DFT results

YOF (P2<sub>1</sub>/c), interstitial oxygen (O<sub>i</sub>) by r2SCAN with HSE06 band edges => zero-phonon line for electron capture in charge state 0 4.28 eV, reorganisation energy λ for electron capture by a centre of charge 0 4.55 eV
AgAl<sub>3</sub>As<sub>2</sub>Te<sub>2</sub> (P-4m2), tellurium-on-arsenic antisite defect (Te<sub>As</sub>) by HSE (remark: further charges may be stable) => charge-state transition level (1+/1-) referenced to the VBM 1.41 eV, charge-state transition level (1+/1-) under the CBM 0.12 eV
Ag2ZnI4 (Pmn21), (110) surface, ending in I over AgI, from the bulk band edges by r2SCAN+rVV10 => electron affinity χ 3.61 eV
Ti<sub>2</sub>Co<sub>6</sub>B(110) surface (Fm-3m), 2 Co termination above Ti<sub>2</sub>Co<sub>2</sub>B by r²SCAN => work function 4.61 eV
CoSbS (Pbca), vacant sulfur site (Va<sub>S</sub>) by r2SCAN with HSE06 band edges (remark: further charges may be stable) => unpaired-electron count n<sub>unp</sub> at a net charge of 0 0.00, unpaired-electron count n<sub>unp</sub> at a net charge of -1 1
Mg<sub>2</sub>TaN<sub>3</sub> (C2/m), magnesium-on-tantalum antisite defect (Mg<sub>Ta</sub>) by r2SCAN with HSE06 band edges (remark: further charges may be stable) => acceptor ionization energy (0/1-) 0.00 eV, charge-state transition level (0/1-) under the CBM 2.13 eV, charge-state transition level (1-/2-) referenced to the VBM 0.01 eV, charge-state transition level (1-/2-) under the CBM 2.12 eV, charge-state transition level (2-/3-) referenced to the VBM 0.03 eV, charge-state transition level (2-/3-) under the CBM 2.10 eV
ScMgAu<sub>2</sub>Zn<sub>2</sub>(0001) surface (P-3m1), Mg termination above AuZn by r²SCAN => work function 2.94 eV
Ga<sub>4</sub>SnO<sub>7</sub> (Pmn2<sub>1</sub>), chlorine-on-oxygen substitution (Cl<sub>O</sub>), 4b (0.14, 0.18, 0.65) by HSE => charge-state transition level (1+/1-) referenced to the VBM 3.08 eV, charge-state transition level (1+/1-) under the CBM 0.82 eV
ordered Hg<sub>0.2</sub>Cd<sub>0.8</sub>Te(11-20) surface (R3m), HgCd<sub>4</sub>Te<sub>5</sub> termination above HgCd<sub>4</sub>Te<sub>5</sub> by r2SCAN+rVV10 => isotropic surface stress f (tensile positive) 0.3 N/m
NaRhZrO4 (Imma), interstitial O, in the growth that favours it most by r2SCAN with HSE06 band edges => defect formation enthalpy with the Fermi energy at midgap 1.50 eV
HfNiCuSi<sub>2</sub>(101) surface (I-4m2), a half layer of Hf termination above Ni by r²SCAN => work function 4.00 eV
La<sub>2</sub>Zr<sub>2</sub>O<sub>7</sub> pyrochlore, vacant oxygen site (Va<sub>O</sub>), Wyckoff position 48f (0.42, 0.12, 0.12) by DD-RSH-CAM (remark: further charges may be stable) => charge-state transition level (1-/2-) referenced to the VBM 5.67 eV, charge-state transition level (1-/2-) under the CBM 1.06 eV
Ag<sub>0.375</sub>Cu<sub>0.625</sub>GaS<sub>2</sub> (I-42d), configurationally random alloy by HSE => calculated E<sub>g</sub> 2.08 eV
cubic antiperovskite Ca<sub>3</sub>GeO (Pm-3m), hydrogen interstitial (H<sub>i</sub>), at the allowed chemical potentials that minimize its formation energy by r2SCAN with HSE06 band edges => formation energy in the +1 charge state with the Fermi level at the valence band maximum 1.04 eV, formation energy in the 0 charge state with the Fermi level at the valence band maximum 1.50 eV, formation energy in the -1 charge state with the Fermi level at the valence band maximum 1.74 eV
Sn<sub>2</sub>S<sub>3</sub>(100) surface (P2<sub>1</sub>/m), S (out of SnS) termination above Sn, from the bulk band edges by r2SCAN+rVV10 => VBM depth below vacuum 6.02 eV; vs measured: Sn2S3 (Pnma): ionisation energy = 4.66 eV (single crystal, XPS valence band edge and secondary electron cutoff)
CsNH2SO3 (P21/c), (100) surface, ending in O over Cs by r²SCAN => γ<sub>surf</sub> 0.20 J/m2
YAgSb<sub>2</sub>(001) surface (P4/nmm), a half layer of Sb termination above Y by r²SCAN => work function 4.82 eV
monoclinic ZrO<sub>2</sub>, nitrogen-chlorine pair (N<sub>O</sub>–Cl<sub>O</sub>) by HSE (remark: the host may rearrange around Cl_O–N_O(+2)) => metastable charge-state transition level (2+/1+) referenced to the VBM 2.19 eV, metastable charge-state transition level (2+/1+) under the CBM 3.02 eV
Sr<sub>2</sub>GaNbO<sub>6</sub> (I4/m), lanthanum-on-strontium substitution (La<sub>Sr</sub>), at the allowed chemical potentials that minimize its formation energy by r2SCAN with HSE06 band edges (remark: further charges may be stable) => formation energy in the +1 charge state with the Fermi level at the valence band maximum -3.43 eV, formation energy in the 0 charge state with the Fermi level at the valence band maximum 0.79 eV
Sb<sub>0.533</sub>Bi<sub>1.467</sub>Te<sub>3</sub> (R-3m), configurationally random alloy by HSE => calculated E<sub>g</sub> 0.71 eV
CaNi<sub>2</sub>P<sub>2</sub>(001) surface (I4/mmm), P termination above 2 Ni by r²SCAN => work function 5.15 eV
BiZnO<sub>3</sub> (R3), fluorine-on-oxygen substitution (F<sub>O</sub>), 9b lattice site, (x, y, z) = (0.03, 0.62, 0.05), host decomposition phases as chemical reservoirs by r2SCAN with HSE06 band edges (remark: further charges may be stable) => formation energy in the +1 charge state with the Fermi level at the valence band maximum -0.47 eV, formation energy in the -1 charge state with the Fermi level at the valence band maximum 1.40 eV
Ge8Se7S (P-1), neutral S vacancy, S-rich by r2SCAN+rVV10 => formation enthalpy 2.52 eV
C54-TiSi<sub>2</sub>, dilute P dopant by r²SCAN (remark: it replaces Si; with a chemical potential of 0.0 eV for the replaced atom) => enthalpy of solution from the pure element -0.51 eV